Task: estimate the SG4 result for K2AlInSb2 [Cm, #8] ((1,1) superlattice) (remark: doubtful: it includes the strain energy of another functional's geometry).
Answer: energy of formation -0.26 eV per atom

Task: estimate the r2SCAN+D3(BJ) result for a 2D slab of InSb2Te4.
Answer: energy of formation -0.14 eV per atom

Q: What does RPA@r2SCAN give for Ir2TeSeF2 [P3m1, #156] ((1,1) superlattice)?
A: The energy of formation is -0.62 eV per atom.

Q: What does r²SCAN give for InSeS [C2/m, #12]?
A: The energy of formation is -0.61 eV per atom.

Task: estimate the PET-MAD-S 1.6 (machine-learned potential) result for Pd6SeS [Amm2, #38] ((1,1) superlattice).
Answer: energy of formation -0.23 eV per atom

Q: What does HSE give for Fe3CuBi4Te4 [Pm, #6] (remark: not the ground state; doubtful: it includes the strain energy of another functional's geometry)?
A: The energy of formation is 0.03 eV per atom.

Task: estimate the BEEF-vdW result for TiWCoCu [Pm, #6] (remark: doubtful: it includes the strain energy of another functional's geometry).
Answer: energy of formation 0.06 eV per atom

Q: What does r²SCAN give for Ta5V5Ru2 [Pmmm, #47] ((1,1) superlattice)?
A: The energy of formation is -0.16 eV per atom.

Task: estimate the PET-OMAD-S (machine-learned potential) result for Cs2Pb2AsP [R3m, #160] ((1,1) superlattice).
Answer: energy of formation -0.31 eV per atom

Q: What does optB86b-vdW give for Ta3Ga [Cmcm, #63]?
A: The energy of formation is -0.14 eV per atom.

Q: What does HSE give for BiNbO4 [Cmc21]?
A: The energy of formation is -2.19 eV per atom.

Task: estimate the RPA@r2SCAN result for Ru2Al3 [I4/mmm, #139].
Answer: energy of formation -0.70 eV per atom

Q: What does BLYP+D3(BJ) give for K2ZnCdF6 [P4/mmm, #123] ((2,2) superlattice) (remark: doubtful: it includes the strain energy of another functional's geometry)?
A: The energy of formation is -2.71 eV per atom.

Q: What does r²SCAN give for VMoMnGe [F-43m] (remark: not the ground state; doubtful: it includes the strain energy of another functional's geometry)?
A: The energy of formation is -0.10 eV per atom.

Q: What does AM05 give for NaAgCdSeS [P3m1] (2 + 2 superlattice)?
A: The energy of formation is -0.60 eV per atom.

When MoO2 (P21/c) is measured, the formation enthalpy is -588 kJ/mol, or -2.03 eV/atom (298 K).
Q: What does rev-vdW-DF2 give for molybdenum dioxide [R3m, #160]?
A: The energy of formation is -2.08 eV per atom.

Experimentally, ScSb (Fm-3m) has a formation enthalpy of -224 kJ/mol (298 K, direct synthesis calorimetry).
Q: What does vdW-DF-cx give for scandium antimonide [P6_3/mmc, #194] (remark: doubtful: it includes the strain energy of another functional's geometry)?
A: The energy of formation is -1.00 eV per atom.

Task: estimate the SCAN result for CaHfSb2 [R-3m, #166] (remark: doubtful: it includes the strain energy of another functional's geometry).
Answer: energy of formation -0.79 eV per atom

Task: estimate the PET-MAD-S 1.6 (machine-learned potential) result for Sr2Ag2PBi [P3m1, #156].
Answer: energy of formation -0.75 eV per atom

Task: estimate the r²SCAN result for Cd3Zn3SeSTe4 [Pm, #6] ((1,1) superlattice).
Answer: energy of formation -0.61 eV per atom

Task: estimate the r²SCAN result for HfGaSn2 [I4/mmm, #139].
Answer: energy of formation -0.04 eV per atom

Q: What does AM05 give for L12 TaRh3 (remark: doubtful: it includes the strain energy of another functional's geometry)?
A: The energy of formation is -0.61 eV per atom.

Task: estimate the HSE result for BaCuBi [P6_3/mmc, #194] (remark: doubtful: it includes the strain energy of another functional's geometry).
Answer: energy of formation -0.73 eV per atom

Q: What does r²SCAN give for Zr4TeSe [C2/m, #12]?
A: The energy of formation is -0.80 eV per atom.